Computed values

Q: What does vdW-DF-cx give for ordered Hf0.5Ti0.5O2 [I-4m2]?
A: The cell volume per atom is 12.7 A^3/atom.

Q: What does DFT-PBE give for K2SbNbO6 [Fm-3m]?
A: The cell volume per atom is 13.0 A^3/atom.

Task: estimate the DFT-PBE result for Ir2Co3 [Immm] (-0.75% biaxial strain in the (001) plane).
Answer: cell volume per atom 12.4 A^3/atom

Task: estimate the EAM (force field) result for ordered W0.625Mo0.375 [R32].
Answer: cell volume per atom 16.6 A^3/atom

Task: estimate the DFT-PBEsol result for In2CTe [R3m] (+1% biaxial strain in the (0001) plane).
Answer: cell volume per atom 24.8 A^3/atom

Task: estimate the vdW-DF2 result for ordered Bi2Se0.5Te2.5 [Cm] (at 4 GPa).
Answer: cell volume per atom 34.8 A^3/atom

Q: What does DFT-r2SCAN give for hcp Sc [P63/mmc] (+1.5% biaxial strain in the (10-10) plane)?
A: The cell volume per atom is 25.4 A^3/atom.
In the lab, unstrained Sc (P63/mmc) shows a volume of 24.97 Å³/atom (diffraction).

Q: What does GFN1-xTB (tight binding) give for AlB7N8 [Amm2] (remark: doubtful: it relaxed to a cell whose proportions differ from the given one's by over 8%)?
A: The cell volume per atom is 10.7 A^3/atom.

Q: What does MACE-MPA-0 (machine-learned potential) give for SiNbO4 [R-3m]?
A: The cell volume per atom is 9.3 A^3/atom.

Q: What does GFN1-xTB (tight binding) give for hcp Cu (at 6 GPa)?
A: The cell volume per atom is 13.1 A^3/atom.
When Cu (Fm-3m) at ambient pressure is measured, the volume is 11.83 Å³/atom (diffraction).

Q: What does Stillinger-Weber (force field) give for ordered HgS0.5Se0.5 [P1]?
A: The cell volume per atom is 26.6 A^3/atom.

Task: estimate the DFT-PBE result for Mn3Sb [Pm-3m].
Answer: cell volume per atom 13.8 A^3/atom

Q: What does DFT-PBEsol give for LuYO3 [P3m1] (+1% biaxial strain in the (0001) plane)?
A: The cell volume per atom is 12.8 A^3/atom.

Q: What does DFT-r2SCAN give for ordered Zr0.5Ti0.5O2 [P2_1]?
A: The cell volume per atom is 10.7 A^3/atom.

Task: estimate the DFT (LDA) result for β-GaSe [P63/mmc].
Answer: cell volume per atom 23.9 A^3/atom
In the lab, GaSe (P63/mmc) shows a volume of 24.13 Å³/atom (diffraction).

Task: estimate the DFT-r2SCAN result for rutile TiO2 (+1.5% biaxial strain in the (001) plane).
Answer: cell volume per atom 10.6 A^3/atom
When unstrained TiO2 (P42/mnm) is measured, the volume is 10.40 Å³/atom (diffraction).